ScTa3Ag4 [I4mm] by AM05 → electronic density of states near the Fermi level (within about 0.2 eV) 0.617 states/eV per atom
TiIrZnCu [F-43m] by r2SCAN → electronic density of states near the Fermi level (within about 0.2 eV) 0.830 states/eV per atom, mean Fermi speed 3.600 10⁵ m/s
Ru3NiAl4 [Pmmm] by BLYP → electronic density of states near the Fermi level (within about 0.2 eV) 0.495 states/eV per atom
Au3BiS4 [I-42m] by WC → electronic density of states near the Fermi level (within about 0.2 eV) 0.636 states/eV per atom
MgTiNi2 [Fm-3m] by HSE06 → electronic density of states near the Fermi level (within about 0.2 eV) 0.580 states/eV per atom, mean Fermi speed 5.304 10⁵ m/s, arithmetic mean of the Voigt and Reuss shear moduli 46.68 GPa, Hill Young's modulus EH 125.9 GPa, second-order elastic constant C11 177.1 GPa, second-order elastic constant C12 119.0 GPa
PtZnAg2 [P-6m2] by LDA → electronic density of states near the Fermi level (within about 0.2 eV) 0.346 states/eV per atom, mean Fermi speed 8.603 10⁵ m/s
Pt2Al3 [P-3m1] by r2SCAN → electronic density of states near the Fermi level (within about 0.2 eV) 0.164 states/eV per atom
BaPtInSn2 [Imm2], biaxially strained by +1.6% in the (001) plane, cell otherwise fixed by rev-vdW-DF2 → electronic density of states near the Fermi level (within about 0.2 eV) 0.447 states/eV per atom, strain energy Es 5.432 meV atom⁻¹, average in-plane stress (tensile positive) 1.784 GPa
YAuIn [P-62m] by r2SCAN → electronic density of states near the Fermi level (within about 0.2 eV) 0.333 states/eV per atom
ScAg2Al3 [P6/mmm] by r2SCAN-L → electronic density of states near the Fermi level (within about 0.2 eV) 0.289 states/eV per atom
Ag3IrAu2 [P4/mmm] by r2SCAN → electronic density of states near the Fermi level (within about 0.2 eV) 0.622 states/eV per atom, ħω_p (directional average) 6.216 eV, Drude plasma frequency for light polarized in the basal plane 7.171 eV, intraband plasma energy for polarisation parallel to the c axis 3.615 eV, direction-averaged ρλ 9.680 10⁻¹⁶ Ω m², ρ0λ within the basal plane 7.447 10⁻¹⁶ Ω m²
AgCu2Ti [I-4m2] by LDA (VWN) → electronic density of states near the Fermi level (within about 0.2 eV) 0.844 states/eV per atom, mean Fermi speed 2.763 10⁵ m/s
Li7Zn [Fm-3m] by MS0 → electronic density of states near the Fermi level (within about 0.2 eV) 0.460 states/eV per atom
IrB4 [R-3m], on the lattice of NiB4 by PBEsol → electronic density of states near the Fermi level (within about 0.2 eV) 0.333 states/eV per atom, ħω_p (directional average) 4.900 eV, Drude plasma frequency for light polarized in the basal plane 4.674 eV, intraband plasma energy for polarisation parallel to the c axis 5.323 eV, direction-averaged ρλ 10.56 10⁻¹⁶ Ω m², ρ0λ within the basal plane 11.21 10⁻¹⁶ Ω m²
Hf3Se2 [I4/mmm], +1% strain applied along the [110] axis by r2SCAN+D3(BJ) → electronic density of states near the Fermi level (within about 0.2 eV) 0.296 states/eV per atom, strain energy Es 1.803 meV atom⁻¹, uniaxial stress (tension positive) 2.588 GPa
TiCu2Al [P4/mmm] by vdW-DF3-opt1 → electronic density of states near the Fermi level (within about 0.2 eV) 0.836 states/eV per atom, mean Fermi speed 3.225 10⁵ m/s
Hf2SnN [R-3m], in the unit cell of Ti2SnN by r2SCAN → electronic density of states near the Fermi level (within about 0.2 eV) 0.393 states/eV per atom, mean Fermi speed 6.866 10⁵ m/s
γ′-Fe3PdN by rVV10 → electronic density of states near the Fermi level (within about 0.2 eV) 0.882 states/eV per atom, spin polarization P close to the Fermi level -63.98 %, maximum local spin moment 2.593 μB
SrGaP [P4/nmm], in the unit cell of SrSnP by PBEsol → electronic density of states near the Fermi level (within about 0.2 eV) 0.210 states/eV per atom
Ti2CuGe [P4/mmm], +1% biaxial strain in the (001) plane by HSEsol → electronic density of states near the Fermi level (within about 0.2 eV) 0.685 states/eV per atom, mean Fermi speed 3.347 10⁵ m/s, strain energy Es 1.614 meV atom⁻¹, average in-plane stress (tensile positive) 1.718 GPa
SrLa2Se3 [P-3m1] by HSE06 → electronic density of states near the Fermi level (within about 0.2 eV) 0.268 states/eV per atom, arithmetic mean of the Voigt and Reuss shear moduli 33.09 GPa, Hill Young's modulus EH 84.03 GPa, second-order elastic constant C11 102.2 GPa, second-order elastic constant C12 36.51 GPa, second-order elastic constant C13 44.40 GPa
SrPt2Al [R-3m] by LDA → electronic density of states near the Fermi level (within about 0.2 eV) 0.363 states/eV per atom, mean Fermi speed 6.204 10⁵ m/s
L12 PtPd3, (001)-plane biaxial strain: -1% by r2SCAN → electronic density of states near the Fermi level (within about 0.2 eV) 1.781 states/eV per atom, strain energy Es 1.514 meV atom⁻¹, average in-plane stress (tensile positive) -1.805 GPa
HfTaB2 [Amm2] by WC → electronic density of states near the Fermi level (within about 0.2 eV) 0.315 states/eV per atom, mean Fermi speed 5.656 10⁵ m/s
Mn2Fe2HfZrSi4 [C222], shear strain of +1.8% between the [010] and [001] directions by r2SCAN+rVV10 → electronic density of states near the Fermi level (within about 0.2 eV) 0.406 states/eV per atom, spin polarization P close to the Fermi level 25.63 %, maximum local spin moment 2.729 μB
L12 TiAl3 [Pm-3m], +1.5% shear strain between [110] and [001] by PBEsol → electronic density of states near the Fermi level (within about 0.2 eV) 0.591 states/eV per atom, mean Fermi speed 5.187 10⁵ m/s, strain energy Es 0.908 meV atom⁻¹, shear stress σs 1.270 GPa
Ti2SSeTe2 [Pm] by HSE06+D3(BJ) → electronic density of states near the Fermi level (within about 0.2 eV) 0.208 states/eV per atom
body-centered cubic Mo by LDA → electronic density of states near the Fermi level (within about 0.2 eV) 0.626 states/eV per atom, mean Fermi speed 8.136 10⁵ m/s, ħω_p (directional average) 9.101 eV, direction-averaged ρλ 5.626 10⁻¹⁶ Ω m² [experimental value: plasma energy = 7.46 eV (by Drude fit to optical constants); Mo (Im-3m): product of resistivity and mean free path = 6.2 10⁻¹⁶ Ω m² (film, 295 K, by Fuchs' model, Fuchs-Sondheimer fit of resistivity against thickness)]
CaNiGa6 [P4/mmm], on the lattice of CaAuGa6 by r2SCAN → electronic density of states near the Fermi level (within about 0.2 eV) 0.354 states/eV per atom
Au2ZnGa2 [P-3m1], on the lattice of Pt2ZnGa2 by HSE06 → electronic density of states near the Fermi level (within about 0.2 eV) 0.163 states/eV per atom
FeB-type HfSi [Pnma], shear strain of +3.38% between the [010] and [100] directions by optPBE-vdW → electronic density of states near the Fermi level (within about 0.2 eV) 0.230 states/eV per atom, strain energy Es 8.631 meV atom⁻¹, shear stress σs 4.727 GPa
PdNi2Ga [P4/mmm] by BLYP → electronic density of states near the Fermi level (within about 0.2 eV) 0.933 states/eV per atom, mean Fermi speed 2.391 10⁵ m/s, spin polarization P close to the Fermi level -56.12 %, maximum local spin moment 0.361 μB